DFT results

compound, space group, system, theory, volume per atom [Å³/atom], measured
Ta3NbFe4Co4Ga4, P-43m, -1.5% biaxial strain in the (111) plane, DFT (PBEsol), 12.4, -
As2BaSb, No. 12, -, PET-MAD-S 1.6 (machine-learned potential), 30.3, -
Ag2HgS2Te2Zr, No. 5, -, DFT (r2SCAN), 28.9, -
Ag3Ni5, No. 69, -2.4% [100] uniaxial strain, EAM (force field), 13.7, -
PbSeTe2Zn2, No. 156, P = 2 GPa, DFT (PBEsol), 29.2, -
Ga2AlP3, Cm, at 3 GPa, PBEsol+D3, 19.7, -
β-MgMoO4, -, +3% [100] uniaxial strain, hybrid DFT (HSE06), 13.6, "unstrained MgMoO4 (C2/m): volume 13.23 Å³/atom (293 K, diffraction)"
zinc-blende MgSe, F-43m, -3% biaxial strain in the (001) plane, PET-OMat-S (machine-learned potential), 26.4, -